First-principles data

formula  space group  system  theory  remark  result  lab value
Zn4SSe2Te  Pmm2  -2% uniaxial strain along [100]  DFT-PBEsol  -  a-axis lattice constant 3.940 angstrom; length of lattice vector b 4.020 angstrom; unit cell dimension c 11.41 angstrom; mass per unit volume 5.322 g/cm^3; mean distance to the closest neighbouring atom 2.421 angstrom; shortest Zn–neighbor distance in the first coordination shell 2.349 angstrom  -
MnCuP  Pnma  -  DFT (LDA)  doubtful  a-axis lattice constant 5.713 angstrom  -
ZnHgSSe  R3m  -  DFT-PBEsol  -  a-axis lattice constant 4.047 angstrom; unit cell dimension c 80.41 angstrom; mass per unit volume 6.587 g/cm^3; mean distance to the closest neighbouring atom 2.432 angstrom; shortest Zn–neighbor distance in the first coordination shell 2.306 angstrom; d_max from Zn to its first coordination shell 2.463 angstrom  -
Ni4GeSi3  R3  +0.5% biaxial strain in the (0001) plane  DFT-PBEsol  -  a-axis lattice constant 6.395 angstrom; unit cell dimension c 7.856 angstrom; mass per unit volume 7.012 g/cm^3; mean distance to the closest neighbouring atom 2.363 angstrom; shortest Ni–neighbor distance in the first coordination shell 2.348 angstrom; d_max from Ni to its first coordination shell 2.845 angstrom  -
Sn6S5Se  Amm2  at 2 GPa  DFT-PBEsol  -  a-axis lattice constant 12.08 angstrom; length of lattice vector b 4.028 angstrom; unit cell dimension c 11.11 angstrom; mass per unit volume 5.844 g/cm^3; mean distance to the closest neighbouring atom 2.607 angstrom; shortest Se–neighbor distance in the first coordination shell 2.718 angstrom  -
NbTaC2  P-6  at 10 GPa  DFT-PBE  -  a-axis lattice constant 5.221 angstrom; unit cell dimension c 5.995 angstrom; mass per unit volume 10.49 g/cm^3; mean distance to the closest neighbouring atom 2.149 angstrom; shortest C–neighbor distance in the first coordination shell 2.134 angstrom; d_max from C to its first coordination shell 2.188 angstrom  -
HfPtS2Te2  Pm  +1% biaxial strain in the (001) plane  rev-vdW-DF2  -  a-axis lattice constant 6.251 angstrom; length of lattice vector b 3.798 angstrom; unit cell dimension c 6.126 angstrom; mass per unit volume 7.912 g/cm^3; mean distance to the closest neighbouring atom 2.556 angstrom; shortest S–neighbor distance in the first coordination shell 2.485 angstrom  -
CrLaBaO4  Cmcm  -  PBE+U  -  a-axis lattice constant 5.607 angstrom; length of lattice vector b 12.83 angstrom; unit cell dimension c 5.643 angstrom  -
Sn3MgO4  P4mm  at 0.5 GPa  rev-vdW-DF2  -  a-axis lattice constant 3.865 angstrom; unit cell dimension c 9.360 angstrom; mass per unit volume 5.278 g/cm^3; mean distance to the closest neighbouring atom 2.145 angstrom; shortest O–neighbor distance in the first coordination shell 1.985 angstrom; d_max from O to its first coordination shell 2.271 angstrom  -
SnGeSiS6  Cc  -3% biaxial strain in the (001) plane  DFT-r2SCAN  -  a-axis lattice constant 12.50 angstrom; length of lattice vector b 12.52 angstrom; unit cell dimension c 5.964 angstrom; mass per unit volume 3.200 g/cm^3; mean distance to the closest neighbouring atom 2.191 angstrom; shortest Sn–neighbor distance in the first coordination shell 2.393 angstrom  -
NiMnAs2  P-3m1  -2.4% biaxial strain in the (0001) plane  DFT-PBE  not the ground state  a-axis lattice constant 3.488 angstrom; unit cell dimension c 5.547 angstrom; mass per unit volume 7.487 g/cm^3; mean distance to the closest neighbouring atom 2.431 angstrom; shortest Ni–neighbor distance in the first coordination shell 2.417 angstrom; d_max from Ni to its first coordination shell 2.774 angstrom  -
Pb3SnSeTe3  P4/mmm  -0.5% uniaxial strain along [110]  DFT-PBEsol  -  a-axis lattice constant 4.448 angstrom; unit cell dimension c 12.63 angstrom; mass per unit volume 7.988 g/cm^3; mean distance to the closest neighbouring atom 3.096 angstrom; shortest Te–neighbor distance in the first coordination shell 3.115 angstrom; d_max from Te to its first coordination shell 3.267 angstrom  -
B2 RuZr  Pm-3m  -  DFT-PBEsol  -  a-axis lattice constant 3.232 angstrom; mass per unit volume 9.457 g/cm^3; mean distance to the closest neighbouring atom 2.799 angstrom  a = 3.253 Å (diffraction)
SnGeTe2  Cm  -  DFT (LDA)  -  a-axis lattice constant 7.465 angstrom; length of lattice vector b 4.272 angstrom; unit cell dimension c 7.431 angstrom; mass per unit volume 6.634 g/cm^3; mean distance to the closest neighbouring atom 2.901 angstrom; interaxial angle β in the conventional cell 109.3 degrees  -
CaBe2CS  P3m1  -  DFT-PBE  -  a-axis lattice constant 3.432 angstrom; unit cell dimension c 6.351 angstrom; mass per unit volume 2.619 g/cm^3; mean distance to the closest neighbouring atom 2.032 angstrom; shortest Ca–neighbor distance in the first coordination shell 2.486 angstrom; d_max from Ca to its first coordination shell 2.937 angstrom  -
Ga3In2P3As2  Cm  -0.75% biaxial strain in the (100) plane  DFT-PBE  -  a-axis lattice constant 13.55 angstrom; length of lattice vector b 4.058 angstrom; unit cell dimension c 9.913 angstrom; mass per unit volume 4.741 g/cm^3; mean distance to the closest neighbouring atom 2.434 angstrom; shortest As–neighbor distance in the first coordination shell 2.477 angstrom  -
Cd2SeS  Pmn21  +1.5% biaxial strain in the (001) plane  DFT-PBE  -  a-axis lattice constant 4.352 angstrom; length of lattice vector b 8.718 angstrom; unit cell dimension c 5.928 angstrom; mass per unit volume 4.959 g/cm^3; mean distance to the closest neighbouring atom 2.604 angstrom; shortest Se–neighbor distance in the first coordination shell 2.677 angstrom  -
double perovskite Ba2MnWO6  Fm-3m  -  PBE+U  -  a-axis lattice constant 8.317 angstrom  a = 8.187 Å (cubic double perovskite, 2 K, neutron powder diffraction)
BaTiO3 (barium titanium oxide)  Pm  -  DFT-PBEsol  doubtful  a-axis lattice constant 3.967 angstrom; unit cell dimension c 4.071 angstrom; mean distance to the closest neighbouring atom 2.087 angstrom; shortest O–neighbor distance in the first coordination shell 1.840 angstrom; d_max from O to its first coordination shell 2.000 angstrom  -
TiZrBa2O6  Amm2  -  DFT-PBEsol  -  a-axis lattice constant 8.063 angstrom; length of lattice vector b 5.832 angstrom; unit cell dimension c 5.869 angstrom; mass per unit volume 6.134 g/cm^3; mean distance to the closest neighbouring atom 2.117 angstrom; shortest Ba–neighbor distance in the first coordination shell 2.796 angstrom  -
TaAs2 (tantalum diarsenide)  C2/m  -0.8% biaxial strain in the (010) plane  DFT-PBEsol  -  a-axis lattice constant 9.270 angstrom; length of lattice vector b 3.391 angstrom; unit cell dimension c 7.693 angstrom; mass per unit volume 10.46 g/cm^3; mean distance to the closest neighbouring atom 2.582 angstrom; shortest Ta–neighbor distance in the first coordination shell 2.640 angstrom  TaAs2 (C2/m): a = 9.35, b = 3.388, c = 7.76 Å (on the paper's own axes); unstrained TaAs2 (NbAs2 type, C2/m): density 10.34 g/cm³ (X-ray density, X-ray diffraction)
GeZnSeTe  P-6m2  -  rev-vdW-DF2  -  a-axis lattice constant 4.168 angstrom; unit cell dimension c 16.16 angstrom; mass per unit volume 4.707 g/cm^3; mean distance to the closest neighbouring atom 2.612 angstrom  -
PbBa2As2  Cmc21  -  DFT-PBEsol  -  a-axis lattice constant 4.471 angstrom; length of lattice vector b 20.64 angstrom; unit cell dimension c 7.213 angstrom; mass per unit volume 6.303 g/cm^3; mean distance to the closest neighbouring atom 2.991 angstrom  -
Mg4Se3Te  Cm  -  DFT-PBEsol  -  a-axis lattice constant 14.21 angstrom; length of lattice vector b 4.289 angstrom; unit cell dimension c 7.416 angstrom; mass per unit volume 3.448 g/cm^3; mean distance to the closest neighbouring atom 2.592 angstrom; interaxial angle β in the conventional cell 100.2 degrees  -
AlN (aluminium nitride)  Fm-3m  +0.8% biaxial strain in the (111) plane  DFT-r2SCAN  -  a-axis lattice constant 4.054 angstrom; mass per unit volume 4.087 g/cm^3; mean distance to the closest neighbouring atom 2.027 angstrom; shortest Al–neighbor distance in the first coordination shell 2.027 angstrom; d_max from Al to its first coordination shell 2.027 angstrom; strain along the (111) plane normal -0.109 %  unstrained AlN (phase not stated): density 3.26 g/cm³ (298 K, hexagonal); unstrained AlN (rock salt (B1), Fm-3m): a = 4.043 Å
chalcopyrite copper aluminum telluride  -  -  DFT-PBEsol  -  a-axis lattice constant 5.995 angstrom; unit cell dimension c 11.94 angstrom; mass per unit volume 5.349 g/cm^3; mean distance to the closest neighbouring atom 2.572 angstrom  a = 6.023, c = 11.923 Å (chalcopyrite, 300 K, X-ray powder diffraction), density 5.5 g/cm³ (chalcopyrite)
RuCoNiSi6  I4mm  -  DFT-PBE  -  a-axis lattice constant 3.818 angstrom; unit cell dimension c 16.95 angstrom; mass per unit volume 5.202 g/cm^3; mean distance to the closest neighbouring atom 2.343 angstrom  -
Sn2Ni3Au2  C2/m  -0.75% uniaxial strain along [001]  DFT-PBE  -  a-axis lattice constant 12.10 angstrom; length of lattice vector b 4.053 angstrom; unit cell dimension c 5.242 angstrom; mass per unit volume 10.97 g/cm^3; mean distance to the closest neighbouring atom 2.594 angstrom; shortest Ni–neighbor distance in the first coordination shell 2.580 angstrom  -
NiCo2FeB2  Cm  +1% biaxial strain in the (001) plane  DFT-PBE  -  a-axis lattice constant 7.099 angstrom; length of lattice vector b 4.254 angstrom; unit cell dimension c 5.010 angstrom; mass per unit volume 7.886 g/cm^3; mean distance to the closest neighbouring atom 2.093 angstrom; shortest Ni–neighbor distance in the first coordination shell 2.144 angstrom  -
Co2VTiSi2  Pmn21  +1.5% biaxial strain in the (001) plane  DFT-PBE  -  a-axis lattice constant 3.676 angstrom; length of lattice vector b 6.124 angstrom; unit cell dimension c 6.799 angstrom; mass per unit volume 5.920 g/cm^3; mean distance to the closest neighbouring atom 2.373 angstrom; shortest V–neighbor distance in the first coordination shell 2.572 angstrom  -
Na2Zn2CSe  P4mm  -2.4% uniaxial strain along [001]  DFT-PBEsol  -  a-axis lattice constant 3.833 angstrom; mass per unit volume 4.399 g/cm^3; mean distance to the closest neighbouring atom 2.441 angstrom; average transverse strain 0.052 %  -
MoWSe3Te  P3m1  at 1.5 GPa  PBE+D3(BJ)  -  a-axis lattice constant 3.313 angstrom; unit cell dimension c 12.80 angstrom; mass per unit volume 8.791 g/cm^3; mean distance to the closest neighbouring atom 2.559 angstrom; shortest W–neighbor distance in the first coordination shell 2.539 angstrom; d_max from W to its first coordination shell 2.541 angstrom  -